Formula & Space group & experiment & Method & Result \\
\hline
As$_{3}$Be$_{2}$Ge$_{2}$P & C2, No. 5 & - & r²SCAN & wavenumber of the most intense Raman band 222 cm⁻¹; integrated intensity of the strongest Raman line as a percentage of the total 26; differential Raman cross section per unit volume of the strongest line 5700 ×10⁻⁹ per cm per sr; sum of the scattering efficiencies of all Raman lines 22000 ×10⁻⁹ per cm per sr; mean ε$_{∞}$ 10.75 \\
HfO$_{2}$ & Pbca, No. 61 & HfO2 (phase not stated): electronic permittivity = 4 (from refractive index squared) & r²SCAN & wavenumber of the most intense Raman band 509 cm⁻¹; integrated intensity of the strongest Raman line as a percentage of the total 15; differential Raman cross section per unit volume of the strongest line 70 ×10⁻⁹ per cm per sr; sum of the scattering efficiencies of all Raman lines 480 ×10⁻⁹ per cm per sr; mean ε$_{∞}$ 4.56 \\
CaGeSeO6 & P312 & - & r²SCAN & wavenumber of the most intense Raman band 730 cm⁻¹; integrated intensity of the strongest Raman line as a percentage of the total 63; differential Raman cross section per unit volume of the strongest line 270 ×10⁻⁹ per cm per sr; sum of the scattering efficiencies of all Raman lines 420 ×10⁻⁹ per cm per sr; mean ε$_{∞}$ 3.40 \\
Mo$_{3}$Na$_{2}$O$_{16}$Te$_{3}$ & C2, No. 5 & - & r²SCAN & wavenumber of the most intense Raman band 215 cm⁻¹; integrated intensity of the strongest Raman line as a percentage of the total 8; differential Raman cross section per unit volume of the strongest line 360 ×10⁻⁹ per cm per sr; sum of the scattering efficiencies of all Raman lines 4300 ×10⁻⁹ per cm per sr; mean ε$_{∞}$ 4.19 \\
2H-MoS$_{2}$ & - & electronic permittivity = 15.2 (single crystal, in the basal plane, oscillator fit to polarized infrared reflectance) & r2SCAN+rVV10 and r2SCAN & wavenumber of the most intense Raman band 384 cm⁻¹; integrated intensity of the strongest Raman line as a percentage of the total 54; differential Raman cross section per unit volume of the strongest line 2300 ×10⁻⁹ per cm per sr; sum of the scattering efficiencies of all Raman lines 4400 ×10⁻⁹ per cm per sr; mean ε$_{∞}$ 11.72 \\
Bi$_{2}$MgSr$_{2}$ & Cmc2$_{1}$, No. 36 & - & r2SCAN+rVV10 and r2SCAN & wavenumber of the most intense Raman band 69 cm⁻¹; integrated intensity of the strongest Raman line as a percentage of the total 24; differential Raman cross section per unit volume of the strongest line 2000 ×10⁻⁹ per cm per sr; sum of the scattering efficiencies of all Raman lines 8300 ×10⁻⁹ per cm per sr; mean ε$_{∞}$ 9.94 \\
Ba2BiInS5 & Cmc21 & - & r2SCAN+rVV10 and r2SCAN & wavenumber of the most intense Raman band 281 cm⁻¹; integrated intensity of the strongest Raman line as a percentage of the total 15; differential Raman cross section per unit volume of the strongest line 730 ×10⁻⁹ per cm per sr; sum of the scattering efficiencies of all Raman lines 4800 ×10⁻⁹ per cm per sr; mean ε$_{∞}$ 6.25 \\
NbS & P$\bar{6}$m2, No. 187 & - & r²SCAN & wavenumber of the most intense Raman band 355 cm⁻¹ \\
Ag2In2SiS6 & Cc & - & r²SCAN & wavenumber of the most intense Raman band 301 cm⁻¹; integrated intensity of the strongest Raman line as a percentage of the total 13; differential Raman cross section per unit volume of the strongest line 730 ×10⁻⁹ per cm per sr; sum of the scattering efficiencies of all Raman lines 5600 ×10⁻⁹ per cm per sr; mean ε$_{∞}$ 5.85 \\
BIn$_{2}$O$_{12}$P$_{3}$ & P6$_{3}$/m, No. 176 & - & r²SCAN & wavenumber of the most intense Raman band 329 cm⁻¹; integrated intensity of the strongest Raman line as a percentage of the total 29; differential Raman cross section per unit volume of the strongest line 54 ×10⁻⁹ per cm per sr; sum of the scattering efficiencies of all Raman lines 180 ×10⁻⁹ per cm per sr; mean ε$_{∞}$ 2.72 \\
AlCdCuTe$_{3}$ & Cm, No. 8 & - & r2SCAN+rVV10 and r2SCAN & wavenumber of the most intense Raman band 145 cm⁻¹; integrated intensity of the strongest Raman line as a percentage of the total 33; differential Raman cross section per unit volume of the strongest line 2100 ×10⁻⁹ per cm per sr; sum of the scattering efficiencies of all Raman lines 6500 ×10⁻⁹ per cm per sr; mean ε$_{∞}$ 8.42 \\
S$_{4}$SiZn$_{2}$ & I$\bar{4}$2m, No. 121 & - & r²SCAN & wavenumber of the most intense Raman band 227 cm⁻¹; integrated intensity of the strongest Raman line as a percentage of the total 50; differential Raman cross section per unit volume of the strongest line 370 ×10⁻⁹ per cm per sr; sum of the scattering efficiencies of all Raman lines 750 ×10⁻⁹ per cm per sr; mean ε$_{∞}$ 5.12 \\
HoScO3 & Pnma & - & r²SCAN & wavenumber of the most intense Raman band 454 cm⁻¹; integrated intensity of the strongest Raman line as a percentage of the total 16; differential Raman cross section per unit volume of the strongest line 52 ×10⁻⁹ per cm per sr; sum of the scattering efficiencies of all Raman lines 320 ×10⁻⁹ per cm per sr; mean ε$_{∞}$ 4.35 \\
Ag2In2TeS3 & C2 & - & r2SCAN+rVV10 and r2SCAN & wavenumber of the most intense Raman band 267 cm⁻¹; integrated intensity of the strongest Raman line as a percentage of the total 30; differential Raman cross section per unit volume of the strongest line 5100 ×10⁻⁹ per cm per sr; sum of the scattering efficiencies of all Raman lines 17000 ×10⁻⁹ per cm per sr; mean ε$_{∞}$ 7.42 \\
AgC$_{4}$N$_{3}$ & Ima2, No. 46 & - & r2SCAN+rVV10 and r2SCAN & wavenumber of the most intense Raman band 2298 cm⁻¹; integrated intensity of the strongest Raman line as a percentage of the total 24; differential Raman cross section per unit volume of the strongest line 730 ×10⁻⁹ per cm per sr; sum of the scattering efficiencies of all Raman lines 3000 ×10⁻⁹ per cm per sr; mean ε$_{∞}$ 3.38 \\
HfN$_{2}$OZr & I4mm, No. 107 & - & r²SCAN & wavenumber of the most intense Raman band 653 cm⁻¹; integrated intensity of the strongest Raman line as a percentage of the total 39; differential Raman cross section per unit volume of the strongest line 370 ×10⁻⁹ per cm per sr; sum of the scattering efficiencies of all Raman lines 940 ×10⁻⁹ per cm per sr; mean ε$_{∞}$ 5.12 \\